Simulation summary

HSEsol predicts that LaTaO4 in Cmc21 has a calculated band gap of 4.97 eV.
GGA-PBEsol gives ZnO in R3m (+4.5% uniaxial strain along [0001]) a V/N of 12.0 Å³ per atom. In the lab, unstrained ZnO (P63mc) shows a volume of 11.90 Å³/atom (293 K, diffraction).
MACE-MPA-0 (machine-learned potential) gives Ir₂ZrSc in #65 (remark: doubtful: it relaxed to a cell whose proportions differ from the given one's by over 8%) a V/N of 17.6 Å³ per atom.
AM05 predicts that Pb₅Sn₃Rh₄ in #215 (uniaxial strain ε = +2.4% along [110]) has an energy relative to the unstrained structure of 1.733 meV atom⁻¹ and a uniaxial normal stress (compression negative) of 1.261 GPa.
PET-OMat-S (machine-learned potential) gives SnInAg₆ in #225 a polycrystalline shear modulus in the Voigt-Reuss-Hill approximation of 13.85 GPa, a polycrystalline Young's modulus (Hill) of 39.12 GPa, a c11 of 82.19 GPa, a c12 of 70.63 GPa, a c44 of 24.51 GPa and a ν (Hill average) of 0.412.
DFT-LDA predicts that MgAu2SiSSe3 in Cm (remark: doubtful: the gap is so narrow that the bands may be inverted) has an average electron effective mass of 0.19 m_0.
r²SCAN+rVV10 predicts that Zr3Te3SSe2 in Cm has a near-Fermi-level density of states (DOS, window half-width ≈ 0.4 eV) of 0.201 states/eV per atom, a highest zone-center phonon frequency of the computed cell of 286.8 cm^-1 and an energy relative to the composition-weighted average of Zr₃S₄Se₂ and Zr₃Te₄Se₂ in their Cm forms of 10.87 meV atom⁻¹.
WC gives InAl3PAs3 in Pmm2 a calculated band gap of 1.17 eV.
PET-OMat-S (machine-learned potential) gives BaNiCu in P-6m2 a c44 of 22.36 GPa, a ν (Hill average) of 0.290, a polycrystalline longitudinal sound velocity of 3.604 km s⁻¹, a transverse elastic wave velocity in the polycrystal of 1.960 km s⁻¹ and a ΘD (elastic) of 227.6 K.
HSE gives Au₄Pd₆LaBa in #71 a near-Fermi-level density of states (DOS, window half-width ≈ 0.4 eV) of 0.252 states/eV per atom.
DFT-LDA gives Cu₂Au₂YSr in #164 a V/N of 20.5 Å³ per atom.
OFR2 predicts that Nb3W3AlSn in R3 has a V/N of 16.7 Å³ per atom.
DD-RSH-CAM+SOC predicts that Ta₂Li₂SeS₃ in #156 has a calculated band gap of 1.09 eV.
SOGGA gives Hg₃MgSeTe₃ in #160 a bulk modulus B of 43 GPa.
r²SCAN gives Cu₂YMgSi₂ in #164 a ΔHf of -0.48 eV atom⁻¹.
r²SCAN gives Cs₂GeCl₅Br in #107 (uniaxial strain ε = +0.8% along [110]) a V/N of 31.7 Å³ per atom.
AM05 gives AgFeS2 in I-4 a net spin moment of 0.00 μB/atom.
r²SCAN+D3(BJ) predicts that LuYO3 in P21/m (remark: without LO-TO splitting) has a maximum zone-center phonon frequency (no LO-TO splitting) of 648 cm^-1.
GGA-PBEsol gives ZrSc₂CaO₆ in #146 a calculated band gap of 4.36 eV.
PET-MAD-S 1.6 (machine-learned potential) gives PbVZr in #139 (keeping the ZrVSb lattice) a lowest zone-center optical phonon frequency (negative if imaginary) of 65.02 cm^-1.
r²SCAN gives Sr2BiTaO6 in C2/m an average distance from Sr to its 5 nearest neighbors of 2.563 Å.
MACE-MPA-0 (machine-learned potential) gives silver aluminium selenide (AgAlSe₂) in #84 (remark: without LO-TO splitting) a maximum zone-center phonon frequency (no LO-TO splitting) of 398 cm^-1.
SevenNet-l3i5 (machine-learned potential) gives Ni₂LaBaAs₂ in #164 a ΔHf of -0.94 eV atom⁻¹.
sX-LDA gives Rh2O3(II)-type indium(III) oxide (uniaxial strain ε = -1.5% along [010]) a calculated min. direct gap of 2.349 eV. As measured, unstrained In2O3 (cubic bixbyite, Ia-3) has a band gap of 2.7 eV (single crystal, photoemission).
GGA-PBEsol gives TiMoIr3Co3 in P-4m2 a V/N of 12.7 Å³ per atom.
DFT-LDA predicts that strontium gallate (SrGa₂O₄) in #227 has an orientationally averaged effective hole mass (harmonic average) of 2.601 m_0.
r²SCAN predicts that SnGe₂S₆ in #15 has a ΔHf of -0.39 eV atom⁻¹.
r²SCAN+D3(BJ) predicts that Ca2VAsO7 in Cm has an ε(0) of 8.3.
r²SCAN+D3(BJ) predicts that In₂Al₂PAsSb₂ in #42 (uniaxial strain ε = +2% along [100]) has a calculated band gap of 0.79 eV.
GGA-PBEsol predicts that Sr3Ca3As4P2 in P-62m has a polycrystalline shear modulus in the Voigt-Reuss-Hill approximation of 28.00 GPa, a polycrystalline Young's modulus (Hill) of 70.50 GPa, a c11 of 84.38 GPa, a c12 of 33.82 GPa, a c13 of 28.99 GPa and a c33 of 86.01 GPa.
MS-PBEl predicts that AlGa₅P₄As₂ in #156 has a ΔHf of -0.26 eV atom⁻¹.
r²SCAN predicts that Ba2AgCuTe2F2 in P-4m2 (at 3 GPa) has a volumetric strain of -5.484 %.